In experiments on Y2O3 (Ia-3), the band gap is 5.5 eV.
Task: estimate the DFT (r2SCAN) result for A-type Y₂O₃.
Answer: calculated Eg^dir 5.093 eV

Task: estimate the GLLB-SC result for a (010)-oriented surface of CdAs [#61] (7.8 Å thin film).
Answer: calculated Eg^dir 1.271 eV

When GaAlO3 (alloy, R-3c) is measured, the band gap is 6.45 eV (film, XPS energy-loss onset).
Task: estimate the HSE06@PBE result for a (100)-oriented surface of monoclinic GaAlO₃ [#12] (17.3 Å thin film).
Answer: calculated Eg^dir 5.200 eV

Experimentally, bulk Na3Sb (α, P63/mmc) has a band gap of 1.1 eV.
Task: estimate the DFT-LDA result for the (0001) surface of hexagonal Na3Sb [P63/mmc] (4.7 Å film).
Answer: calculated Eg^dir 0.538 eV

Q: What does DFT (r2SCAN) give for a (100)-oriented surface of Te₂Se [#5] (7.2 Å thin film)?
A: The calculated Eg^dir is 0.997 eV.

Task: estimate the DFT (PBE) result for a (001)-oriented surface of PdTe₂ [#205] (6.8 Å thin film).
Answer: calculated Eg^dir 0.447 eV

Experiment gives bulk LaCl3 (P63/m) a band gap of 7.0 eV.
Task: estimate the DFT (r2SCAN) result for the (0001) surface of hexagonal LaCl3 [P63/m] (6.6 Å film).
Answer: calculated Eg^dir 4.067 eV

In experiments on bulk SiC (3C, F-43m), the smallest direct gap is 6.0 eV (298 K).
Task: estimate the HSE06@PBE result for a (101̄0)-oriented surface of wurtzite SiC (5.4 Å layer with hydrogen surface passivation).
Answer: calculated Eg^dir 4.612 eV

Task: estimate the HSE06@PBE result for a (010)-oriented surface of In₂Hf₂O₇ [#12] (4.5 Å thin film).
Answer: calculated Eg^dir 4.189 eV

Q: What does hybrid DFT (HSE06) give for ZnPS3 [C2/m]?
A: The calculated Eg^dir is 3.557 eV.

Task: estimate the DFT-LDA result for a (100)-oriented surface of ordered Ge₀.₅Si₀.₅O₂ [#65] (12.1 Å thin film).
Answer: calculated Eg^dir 2.636 eV

As measured, bulk AlN (adamantine, P63mc) has a band gap of 6.2 eV (300 K).
Task: estimate the HSE06@PBE result for a (101̄0)-oriented surface of AlN (5.4 Å thin film).
Answer: calculated Eg^dir 3.877 eV